Calculated properties

Crystal, Space group, Case, Theory, Remark, Result, experiment
monoclinic Mg2Ti5, "C2/m, no. 12", -, rSCAN, -, calculated electronic band gap 0.00 eV, -
orthorhombic ZnCd3STeSe2, "Amm2, no. 38", -, HSE, -, mean atomic volume 28.0 A^3/atom, -
rhombohedral HfLiNaTeO6, "R3, no. 146", -, GGA-PBEsol, -, formation energy -2.16 eV atom⁻¹, -
MgSn4Se5, I4/m, -, GGA-PBEsol, without LO-TO splitting, highest Γ-point phonon frequency 202 cm^-1, -
tetragonal Pd8Cr, "I4/mmm, no. 139", "AFM, alternating (001) planes", HSE, -, calculated electronic band gap 0.00 eV, -
Hg3PbTe4, P-43m, -, HSE, -, CBM effective mass 0.20 mₑ, -
tetragonal Ni4AgPtFe2, "P4/mmm, no. 123", -, HSE, -, DOS within ~0.2 eV of E_F 0.222 states/eV per atom; electron spin polarization in an energy window around E_F -10.66 %; maximum local spin moment 3.622 μB, -
trigonal Al2GaP3, "P3m1, no. 156", -, GLLB-SC, -, reciprocal of the direction-averaged inverse hole effective mass 0.326 mₑ, -
monoclinic FeRuP4, "P2/m, no. 10", -, MACE-MPA-0 (machine-learned potential), -, lowest q = 0 optical phonon frequency ν_opt (minus sign if imaginary) 163.3 cm^-1, -
monoclinic MnSbS2Br, "C2/m, no. 12", -, r²SCAN, -, magnetic moment per atom 1.00 μ_B/atom, -
tetragonal AlTlPo2, "I4/mcm, no. 140", +1.5% (001) biaxial strain, HSE, -, strong optical absorption onset E_onset at 10 μm⁻¹ 1.938 eV; optical reflectivity at a wavelength of 589 nm 37.39 %; refractive index n (λ = 589 nm) 4.006; absorption index k at 589 nm 0.731; refractive index n (λ = 193 nm) 1.413; absorption index k at 193 nm 2.260, -
tetragonal Al2Rh3Mo, "P4/mmm, no. 123", uniaxial strain ε = -0.75% along [001], r²SCAN, "doubtful: the average over energy may be far from the value at the Fermi level itself, and can even change the other way", DOS within ~0.2 eV of E_F 0.327 states/eV per atom, -
orthorhombic GaInPAs, "Pmn2_1, no. 31", -, GGA-PBEsol, without LO-TO splitting, highest Γ-point phonon frequency 349 cm^-1, -
trigonal Al4NP2Sb, "P3m1, no. 156", -, r²SCAN, -, mean atomic volume 19.7 A^3/atom, -
rhombohedral SrGe2Sb2, "R-3m, no. 166", -, LDA, -, formation energy -0.35 eV atom⁻¹, -
tetragonal Cu6RuNi, "P4/mmm, no. 123", -, GGA-PBEsol, -, formation energy 0.18 eV atom⁻¹, -
monoclinic Ga3Co6Fe, "P2_1/m, no. 11", uniaxial strain ε = +3% along [100], r²SCAN, -, "DOS within ~0.4 eV of E_F 0.492 states/eV per atom; electron spin polarization in an energy window around E_F -30.84 %; maximum local spin moment 3.065 μB; energy difference ΔE with respect to the unstrained lattice 7.168 meV/atom; uniaxial stress (+ tensile, − compressive) 6.310 GPa", -
hexagonal MoC, "P6_3/mmc, no. 194", -, GW (G₀W₀@PBE), -, DOS within ~0.2 eV of E_F 0.396 states/eV per atom; average electron speed at the Fermi level 4.484 10⁵ m/s, -
rhombohedral Ti3La4O12, "R-3, no. 148", -, EV93, -, calculated E_g (direct) 3.139 eV, "optical gap = 3.9 eV (at an unstated temperature, from a diffuse-reflectance Tauc plot, on a powder)"
BaMgC2N4, R-3m, -, GGA-PBEsol, -, "lowest q = 0 optical phonon frequency ν_opt (minus sign if imaginary) 32.28 cm^-1; relative permittivity ε_r (electronic contribution, averaged over directions) 3.732; direction-averaged n(0) 1.932; extraordinary minus ordinary refractive index 0.598", -
monoclinic Hf2ZrSeS5, "Cm, no. 8", -, HSE, -, calculated electronic band gap 1.66 eV, -
orthorhombic Sc3HfBe8, "Fmmm, no. 69", -, HISS, -, DOS within ~0.4 eV of E_F 0.409 states/eV per atom, -
orthorhombic Au2GeSe3, "Cmc2_1, no. 36", -0.75% (100) biaxial strain, r2SCAN+D3(BJ), -, a-axis lattice constant 11.92 Å; unit-cell edge length b 8.172 Å; c lattice constant 6.306 Å; ρ 7.605 g/cm^3; nearest-neighbor distance averaged over all atoms 2.388 Å; min. Au–1NN distance 2.433 Å, -
SrMg2Hg2, I4/mmm, -, rev-vdW-DF2, doubtful: it includes the strain energy of another functional's geometry, formation energy -0.40 eV atom⁻¹, -
N-Nb2O5, -, -1.2% (001) biaxial strain, HSE, -, distance from O to its farthest first-shell neighbor 1.986 Å; strain component in the direction normal to (001) 0.557 %, -
cubic TiHfScKO6, "F-43m, no. 216", -, HSE, -, CBM effective mass 0.74 mₑ, -
trigonal SnZrHfSe6, "P312, no. 149", -, PBEsol0, -, calculated electronic band gap 1.12 eV, -
tetragonal Li3Ni12Co, "P4/mmm, no. 123", -, GGA-PBEsol, -, calculated electronic band gap 0.00 eV, -
trigonal ZrSn2S4Te2, "P-3m1, no. 164", at 8 GPa, OFR2, -, DOS within ~0.2 eV of E_F 0.314 states/eV per atom, -
monoclinic InZn2Ba2, "C2/c, no. 15", -, r2SCAN+SOC, doubtful: it includes the strain energy of another functional's geometry, formation energy -0.33 eV atom⁻¹, -
monoclinic BiRuCa2O6, "C2/m, no. 12", -, LDA, doubtful, formation energy -2.29 eV atom⁻¹, -
orthorhombic TaLiS3, "Pnma, no. 62", +3% (010) biaxial strain, PET-OMAD-S (machine-learned potential), doubtful: the cell's symmetry or starting geometry may have kept it from a lower structure, mean atomic volume 19.2 A^3/atom, -